First-principles data

Sn3SeTe2 (space group P-3m1, no. 164) by PBE0 (remark: doubtful: the run may have ended in a false, metastable or unconverged electronic or spin state) => calculated direct gap E_g,dir 0.269 eV
CdZnSe2 (space group P-4m2, no. 115) by DFT-PBE => atomic volume 26.4 Å3/atom
Ni3CuIn2 (space group P-6m2), at 12 GPa by SevenNet-0 (machine-learned potential) => atomic volume 13.2 Å3/atom
Sc2GeHfO7 (space group Cm), +2% biaxial strain in the (001) plane, other dimensions held by DFT-PBE => effective mass of electrons 1.70 m₀
Ti2CN (space group Pmmn, no. 59), +0.8% strain applied along the [100] axis by GFN1-xTB (tight binding) => E(ε) − E(0) 0.643 meV atom⁻¹, σ (uniaxial, tension positive) 2.518 GPa
YAlO3 (space group R-3c) by DFT (LDA) => formation energy -3.78 eV atom⁻¹ [observed: YAlO3 (perovskite, Pnma): formation enthalpy -1813.4 kJ/mol (298 K)]
Cu2GaAlO4 (space group P-3m1, no. 164) by r²SCAN+rVV10 (remark: doubtful) => harmonic mean of the directional hole effective masses 4.186 m₀
Zn2SiGeN4 (space group Pc), +2% biaxial strain in the (001) plane by DFT-PBEsol => harmonic mean of the directional hole effective masses 1.082 m₀, E(ε) − E(0) 10.04 meV atom⁻¹, average of the two in-plane principal stresses (tension taken as positive) 7.492 GPa
HfZrGe2O8 (space group Pmmm, no. 47) by MACE-MPA-0 (machine-learned potential) => frequency of the lowest Γ-point optical mode (negative values denote imaginary frequencies) 51.65 cm⁻¹
Pb3O4 (space group P42/mbc) by PET-OMAD-S (machine-learned potential) => atomic volume 18.7 Å3/atom [observed: volume 18.20 Å³/atom (293 K, diffraction)]
HfZrN2 (space group P-6m2, no. 187) by optB86b-vdW => atomic volume 11.8 Å3/atom
cubic titanium disulfide by DFT-HSE06 => calculated direct gap E_g,dir 0.225 eV
molybdenum by DFT-PBE => bulk modulus 259 GPa [observed: bulk modulus 260.7 GPa (ultrasonic interferometry)]
Li8HfO6 (space group R-3, no. 148), +1% strain applied along the [0001] axis by MACE-MPA-0 (machine-learned potential) => atomic volume 9.2 Å3/atom
hexagonal tungsten disilicide by MACE-MPA-0 (machine-learned potential) => formation energy -0.29 eV atom⁻¹ [observed: WSi2 (I4/mmm): formation enthalpy -94.1 kJ/mol (298 K)]
HfSnSSe3 (space group P3m1, no. 156), (0001)-plane biaxial strain: +1.5% by PET-OMAD-S+D3(BJ) (machine-learned potential) => E(ε) − E(0) 3.960 meV atom⁻¹, average of the two in-plane principal stresses (tension taken as positive) 1.824 GPa
Sn2Si (space group P3m1, no. 156) by DFT-PBE => atomic volume 30.7 Å3/atom
BaSrZr2O6 (space group P4/mmm, no. 123), (001)-plane biaxial strain: +2% by PET-OMAD-S (machine-learned potential) => atomic volume 14.8 Å3/atom
MgZnTi2O6 (space group R3) by DFT-PBE => density ρ 4.410 g/cm^3, mean NN distance 1.915 Å, unit cell dimension a 5.108 Å, c-axis length 14.07 Å, mean distance between the zinc site and the 6 closest atoms 2.160 Å
Zn2ScAl3O8 (space group R-3m, no. 166) by MACE-MPA-0 (machine-learned potential) => G_H 86.16 GPa, aggregate Young's modulus Y (VRH) 222.9 GPa, C11 300.6 GPa, C12 114.3 GPa, C13 105.9 GPa, C33 370.0 GPa
Zn2Pb2As3P (space group R3m, no. 160) by PET-MAD-S 1.6 (machine-learned potential) => G_H 29.09 GPa, aggregate Young's modulus Y (VRH) 73.99 GPa, C11 101.0 GPa, C12 35.76 GPa, C13 26.76 GPa, C33 105.5 GPa
MoSeTe (space group P-3m1), +3% biaxial strain in the (0001) plane by PBE+D3(BJ) (remark: without LO-TO splitting) => highest Γ-point phonon frequency 314 cm⁻¹
GeSi3O8 (space group C2/m), +2% biaxial strain in the (010) plane by HSE06@PBE => calculated direct gap E_g,dir 5.816 eV
γ-P3N5 (space group Imm2), +2.4% biaxial strain in the (001) plane by PBEsol+D3(BJ) => harmonic mean of the directional hole effective masses 0.967 m₀, E(ε) − E(0) 17.70 meV atom⁻¹, average of the two in-plane principal stresses (tension taken as positive) 12.66 GPa